Computed values

According to SevenNet-0 (machine-learned potential), the Hf-Pd-Al compound HfPd5Al (P4/mmm) has a V/N of 16.5 Å³/atom.

At the AM05 level, the palladium gallium oxide PdGaO2 (P63/mmc) shows a V/N of 11.2 Å³/atom.

According to r2SCAN+D3(BJ), the tin platinum sulfide SnPt3S8 (C2/m) has a V/N of 19.8 Å³/atom.

At the SevenNet-0 (machine-learned potential) level, the rubidium lanthanum chloride Rb3LaCl6 (R-3) shows a V/N of 38.3 Å³/atom.

At the HSE06 level, the scandium oxide Sc6O (P-31m) (-1.5% uniaxial strain along [0001]) shows a V/N of 20.9 Å³/atom.

According to r2SCAN, ordered Sn0.5Ge0.5Se0.5Te0.5 (P4mm) (at 4.5 GPa) has a V/N of 25.8 Å³/atom.

Experimentally, unstrained Mg2SiO4 (Pnma) has a volume of 10.34 Å³/atom (296 K, diffraction). According to PBEsol, Mg2SiO4 (P-3m1) (+2.4% uniaxial strain along [1-100]) has a V/N of 10.6 Å³/atom.

At the SevenNet-0 (machine-learned potential) level, wolframite-type ScTaO4 (P2/c) (-0.75% biaxial strain in the (010) plane) shows a V/N of 11.9 Å³/atom.

At the HISS level, BiSn2Zn2P2As (C2) shows a V/N of 25.5 Å³/atom.

At the r2SCAN+rVV10 level, the lithium iron zirconium oxide LiFeZr2O6 (R3) shows a V/N of 11.4 Å³/atom.

According to PBEsol, K6B2AsP3 (P1) has a V/N of 28.6 Å³/atom.

At the r2SCAN+D3(BJ)-ATM level, Cd2Hg3STe4 (Cm) shows a V/N of 32.8 Å³/atom.

According to r2SCAN+D3(BJ), SnGe5P6 (Cm) has a V/N of 22.5 Å³/atom.

According to r2SCAN, ordered LiIn0.5Ga0.5Se2 (I-4) (+3% uniaxial strain along [001]) has a V/N of 24.9 Å³/atom.

According to r2SCAN, AgSbSn (Amm2) has a V/N of 24.4 Å³/atom.

At the vdW-DF3-opt1 level, Au2GeS3 (Cc) shows a V/N of 21.7 Å³/atom.

At the HSE06 level, Ag2P2O7 (C2/m) shows a V/N of 13.0 Å³/atom.

At the rVV10 level, PtZrS2Te2 (P3m1) shows a V/N of 26.0 Å³/atom.

In the lab, Rb2PdC2 (P-3m1) shows a volume of 26.30 Å³/atom (diffraction). According to r2SCAN, the rubidium palladium carbide Rb2PdC2 (P-3m1) has a V/N of 26.5 Å³/atom.

At the SOGGA level, the Mg-Hf-Ga compound MgHfGa2 (P4/mmm) shows a V/N of 17.1 Å³/atom.

At the LDA level, Sc2GeTe4 (C2/m) shows a V/N of 27.7 Å³/atom.

According to r2SCAN+D3(BJ)-ATM, K2TlInO4 (P2/m) has a V/N of 15.0 Å³/atom.

At the HSE06 level, the barium gallium silicide BaGaSi (Pmmm) shows a V/N of 26.7 Å³/atom.

According to PET-OMat-S (machine-learned potential), ordered In0.75Al0.25Sb (Pmm2) has a V/N of 34.8 Å³/atom.